DFT results

LiGaSeS in I212121, -0.75% biaxial strain in the (001) plane; HSE06; calculated minimum direct energy gap: 3.683 eV; strain-induced change in total energy: 0.353 meV/atom; average in-plane stress (σxx + σyy)/2 (tensile > 0): -0.353 GPa
kotulskite (PdTe) in P63/mmc, -1.2% biaxial strain in the (10-10) plane; r2SCAN; V/N: 21.6 A^3/atom; vs observed: unstrained PdTe (P63/mmc): volume = 21.17 Å³/atom (diffraction)
Co4Cu5 in I4/mmm; MACE-MPA-0 (machine-learned potential); E_form: 0.15 eV/atom
Zr2S in P63/mmc, #194; HSE06 (remark: without LO-TO splitting); top zone-centre optical mode: 330 1/cm
1T-HfS2 in P-3m1, #164, uniaxial strain ∥ [11-20]: -4.5%; QSGW; calculated minimum direct energy gap: 2.797 eV
MgZr2Rh in P4mm, #99; HSE06; compression modulus: 98 GPa
LiSrIrH6 in F-43m, #216; LDA; compression modulus: 49 GPa
YRuP in P-62m, #189; r²SCAN+SOC; E_form: -1.20 eV/atom
SrGeN2 in I-42d, #122; AM05; calculated energy band gap: 2.67 eV
RbBiS2 in R3m, #160; HSE06; calculated energy band gap: 2.00 eV; vs observed: RbBiS2 (R-3m): band gap = 1.36 eV (300 K, thermal gap)
ScZnIn2 in P4/mmm, #123; PBEsol; E_form: -0.37 eV/atom
Hf3TiRh4Sb4 in P-43m, #215; EV93 (remark: doubtful); ε∞ (isotropic average): 16.09; polarization-averaged long-wavelength refractive index: 4.011
ordered Ca0.25Sr0.75S in P4/mmm, #123, under biaxial strain of +3% in the (100) plane; r²SCAN+D3(BJ)-ATM (remark: without LO-TO splitting); top zone-centre optical mode: 263 1/cm
Pt2Si in P4/nmm, #129; HSE06; calculated energy band gap: 0.00 eV
AgCuAl3 in I4mm, #107; PBEsol; electronic DOS in a window of about ±0.2 eV centered on the Fermi energy: 0.341 states/eV per atom
LaRh2Zn3 in P6/mmm, #191; r²SCAN+SOC; V/N: 17.4 A^3/atom